Simulation summary

L12 YAl3 (space group Pm-3m) was studied in DFT (PBE), where its unit-cell edge length a equals 4.262 angstrom, its volumetric mass density equals 3.644 g/cc, its mean NN distance equals 3.014 angstrom and its average bond length from Al to its 12 closest atoms equals 3.014 angstrom. In experiments on YAl3 (phase not stated), the density is 3.613 g/cm³ (X-ray density).

Within DFT (PBE), GaAlN2 (space group P3m1) is found to have a unit-cell edge length a of 3.174 angstrom, a c of 5.146 angstrom, a volumetric mass density of 4.614 g/cc, a mean NN distance of 1.923 angstrom and a closest atom–atom distance of 1.909 angstrom.

Within r2SCAN+D3(BJ), I substituting for Te in BiTeF (space group P63mc) (1 in 8) is found to have a unit-cell edge length a of 4.178 angstrom, a c of 10.75 angstrom, an average distance from the dopant site to its 3 nearest neighbors of 3.192 angstrom and a relative change in mean atomic volume of 0.353 %.

W substituting for Mo (site 1 of 2) in TaNbMo2P4 (space group Amm2) (1 in 6) was studied in DFT (r2SCAN), where its unit-cell edge length a equals 3.277 angstrom, its length of lattice vector b equals 6.490 angstrom, its c equals 11.39 angstrom, its average distance from the dopant site to its 6 nearest neighbors equals 2.476 angstrom and its relative change in mean atomic volume equals -0.019 %.

Within DFT (PBEsol), Hf3Ta3BC5 (space group Cm) is found to have a unit-cell edge length a of 13.98 angstrom, a length of lattice vector b of 3.204 angstrom, a c of 6.433 angstrom and a lattice parameter β (conventional cell) of 103.3 deg.

Cr substituting for Cu in CdCuF4 (space group I4/mcm) (1 in 4) was studied in DFT (PBE), where its unit-cell edge length a equals 5.440 angstrom, its c equals 10.50 angstrom, its average distance from the dopant site to its 4 nearest neighbors equals 1.935 angstrom and its relative change in mean atomic volume equals 0.472 %.

Li substituting for Cu in CuZnAl4 (space group I422) (1 in 4) was studied in DFT (PBE), where its unit-cell edge length a equals 6.194 angstrom, its c equals 4.946 angstrom, its average distance from the dopant site to its 10 nearest neighbors equals 2.651 angstrom and its relative change in mean atomic volume equals 0.810 %.

Within DFT (PBEsol), ordered Mg$_{0.5}$Zn$_{0.5}$O (space group Pmc2$_{1}$) is found to have a unit-cell edge length a of 3.270 angstrom, a length of lattice vector b of 5.609 angstrom and a c of 5.158 angstrom.

Within DFT (PBE), ordered Hf$_{0.25}$Zr$_{0.75}$O$_{2}$ (space group Amm2) is found to have a unit-cell edge length a of 3.615 angstrom, a length of lattice vector b of 7.226 angstrom and a c of 10.54 angstrom.

Within DFT (r2SCAN), the silver indium gallium telluride Ag$_{2}$InGaTe$_{4}$ (space group I-4) is found to have a unit-cell edge length a of 6.437 angstrom and a c of 12.50 angstrom.

N$_{C}$ in antiperovskite InY$_{3}$C (12.5% N doping) was studied in DFT (r2SCAN), where its unit-cell edge length a equals 4.905 angstrom, its average distance from the dopant site to its 6 nearest neighbors equals 2.447 angstrom and its relative change in mean atomic volume equals -0.836 %.

Within PBE+D3(BJ), 2H-MoSe$_{2}$ (space group P6$_{3}$/mmc) is found to have a unit-cell edge length a of 3.275 angstrom and a c of 12.71 angstrom. Experimentally, MoSe2 (P63/mmc) has a = 3.29 Å.

the tin zinc selenide SnZnSe$_{2}$ (space group R3m) was studied in PBE+D3(BJ), where its unit-cell edge length a equals 3.983 angstrom and its c equals 23.45 angstrom.

Nb$_{Ti}$ (site 1 of 3) in Ti$_{3}$TaSi$_{3}$Ge (space group Pmm2) (1 in every 12 substituted) was studied in DFT (r2SCAN), where its unit-cell edge length a equals 3.583 angstrom, its length of lattice vector b equals 4.527 angstrom, its c equals 7.515 angstrom, its average distance from the dopant site to its 12 nearest neighbors equals 2.845 angstrom and its relative change in mean atomic volume equals 0.607 %.

Within DFT (LDA), ordered Hf$_{0.5}$Zr$_{0.5}$C (space group Pmmn) is found to have a unit-cell edge length a of 3.259 angstrom, a length of lattice vector b of 4.609 angstrom and a c of 6.519 angstrom.

Pb$_{Al}$ (site 4 of 5) in indium aluminum nitride InAl$_{5}$N$_{6}$ (space group Cm) (1 in every 10 substituted) was studied in DFT (PBEsol), where its unit-cell edge length a equals 16.85 angstrom, its length of lattice vector b equals 3.212 angstrom, its c equals 5.239 angstrom, its average distance from the dopant site to its 4 nearest neighbors equals 2.262 angstrom and its relative change in mean atomic volume equals 5.357 %.

Within DFT (PBEsol), the cobalt copper silicide CoCuSi$_{4}$ (space group R-3m) is found to have a unit-cell edge length a of 3.853 angstrom, a c of 18.82 angstrom, a volumetric mass density of 4.833 g/cc, a mean NN distance of 2.312 angstrom and a closest atom–atom distance of 2.274 angstrom.

Within DFT (PBE), the titanium aluminum carbide TiAlC$_{2}$ (space group R-3m) is found to have a unit-cell edge length a of 3.076 angstrom, a c of 14.68 angstrom, a volumetric mass density of 4.096 g/cc, a mean NN distance of 2.154 angstrom and a closest atom–atom distance of 2.151 angstrom.

the tin oxide SnO$_{2}$ (space group Cmmm) (+1% biaxial strain in the (110) plane) was studied in DFT (PBEsol), where its unit-cell edge length a equals 6.724 angstrom, its length of lattice vector b equals 6.801 angstrom and its c equals 3.238 angstrom.

Within DFT (PBE), Ge$_{Fe}$ (site 2 of 2) in Fe$_{2}$SrP$_{4}$O$_{14}$ (space group P-1) (1 in every 4 substituted) (remark: not the ground state) is found to have a unit-cell edge length a of 4.879 angstrom, a length of lattice vector b of 7.056 angstrom, a c of 8.194 angstrom, an average distance from the dopant site to its 6 nearest neighbors of 1.908 angstrom and a relative change in mean atomic volume of 0.126 %.

Within DFT (PBE), the cesium lead iodide CsPbI$_{3}$ (space group I4/mcm) is found to have a unit-cell edge length a of 8.840 angstrom and a c of 12.96 angstrom.

Within DFT (PBEsol), Ti$_{4}$C$_{3}$N (space group R-3m) is found to have a unit-cell edge length a of 3.022 angstrom and a c of 29.57 angstrom.

intermetallic Pd$_{7}$Ga$_{3}$ (space group C2/m) was studied in DFT (PBE), where its unit-cell edge length a equals 13.76 angstrom, its length of lattice vector b equals 4.109 angstrom, its c equals 5.528 angstrom, its volumetric mass density equals 10.50 g/cc, its mean NN distance equals 2.566 angstrom and its lattice parameter β (conventional cell) equals 105.1 deg. Experiment gives Pd7Ga3 (C2/m) a = 13.595, b = 4.055, c = 5.443 Å (powder XRD, on the paper's own axes).

Within PBE+D3(BJ), YCI (space group C2/m) is found to have a unit-cell edge length a of 7.191 angstrom, a length of lattice vector b of 3.850 angstrom and a c of 10.35 angstrom. Experiment gives YCI (C2/m) a = 7.174, b = 3.866, c = 10.412 Å (diffraction structure determination, on the paper's own axes).